Formula & Space group & experiment & Theory & Result \\
\hline
rock-salt LiCl & Fm-3m & Poisson's ratio 0.217 (rock salt, 300 K, Hill average of single-crystal constants, ultrasonic pulse), longitudinal speed of sound 5.17 km/s (rock salt, 300 K, Hill average of measured single-crystal constants, ultrasonic pulse), transverse speed of sound 3.046 km/s (rock salt, 295 K, Hill average of single-crystal constants, ultrasonic pulse), Debye temperature 422 K (calorimetric, limit T to 0 K) & PBEsol & polycrystalline Poisson's ratio ν (Hill average) 0.225; longitudinal acoustic velocity (polycrystalline average) 5.550 km s⁻¹; aggregate shear-wave velocity V_S 3.308 km s⁻¹; Debye temperature from elastic wave velocities 430.6 K \\
B1 hafnium monocarbide & - & Poisson's ratio 0.18 (298 K), Debye temperature 549 K (calorimetric, per gram-atom basis, average or preferred value, low-temperature heat capacity) & optB88-vdW & polycrystalline Poisson's ratio ν (Hill average) 0.190; longitudinal acoustic velocity (polycrystalline average) 6.240 km s⁻¹; aggregate shear-wave velocity V_S 3.859 km s⁻¹; Debye temperature from elastic wave velocities 545.9 K \\
diamond cubic silicon & Fd-3m & Poisson's ratio 0.28 (cubic), Vickers hardness 11.7 GPa (175 g load), longitudinal speed of sound 8430 m/s, or 8.43 km/s, transverse speed of sound 5.41 km/s, Debye temperature 640 K (diamond, 300 K) & WC & polycrystalline Poisson's ratio ν (Hill average) 0.231; empirical-model Hv 9.302 GPa; longitudinal acoustic velocity (polycrystalline average) 8.713 km s⁻¹; aggregate shear-wave velocity V_S 5.152 km s⁻¹; Debye temperature from elastic wave velocities 625.0 K \\
aluminum nitride (AlN) & F-43m & AlN (P63mc): Poisson's ratio 0.24 (ceramic), longitudinal speed of sound 10.92 km/s (single crystal, average of measured single-crystal elastic constants), transverse speed of sound 6.27 km/s (ceramic, density 3.23 g/cm3); AlN (hexagonal, P63mc): Vickers hardness 1225 kgf/mm², or 12.01 GPa; AlN (wurtzite, P63mc): Debye temperature 1150 K & PBE+D3(BJ) & polycrystalline Poisson's ratio ν (Hill average) 0.247; empirical-model Hv 17.93 GPa; longitudinal acoustic velocity (polycrystalline average) 10.44 km s⁻¹; aggregate shear-wave velocity V_S 6.052 km s⁻¹; Debye temperature from elastic wave velocities 913.3 K \\
inverse perovskite Sc3AlC & - & - & LDA & polycrystalline Poisson's ratio ν (Hill average) 0.182; longitudinal acoustic velocity (polycrystalline average) 8.388 km s⁻¹; aggregate shear-wave velocity V_S 5.229 km s⁻¹; Debye temperature from elastic wave velocities 662.0 K \\
Ti3NbN4 & Pm-3m & - & PBE & polycrystalline Poisson's ratio ν (Hill average) 0.228; longitudinal acoustic velocity (polycrystalline average) 9.382 km s⁻¹; aggregate shear-wave velocity V_S 5.567 km s⁻¹; Debye temperature from elastic wave velocities 853.8 K \\
CABB (Cs2AgBiBr6) & Fm-3m & - & optB88-vdW & polycrystalline Poisson's ratio ν (Hill average) 0.328; longitudinal acoustic velocity (polycrystalline average) 2.827 km s⁻¹; aggregate shear-wave velocity V_S 1.429 km s⁻¹; Debye temperature from elastic wave velocities 143.1 K \\
cubic vanadium mononitride & - & Debye temperature 420 K (B1, calorimetric, computed per mole of metal atoms only, low-temperature specific heat); VN (Fm-3m): Poisson's ratio 0.256 (film, VRH average of measured elastic constants) & PBEsol & polycrystalline Poisson's ratio ν (Hill average) 0.280; longitudinal acoustic velocity (polycrystalline average) 9.564 km s⁻¹; aggregate shear-wave velocity V_S 5.291 km s⁻¹; Debye temperature from elastic wave velocities 861.2 K \\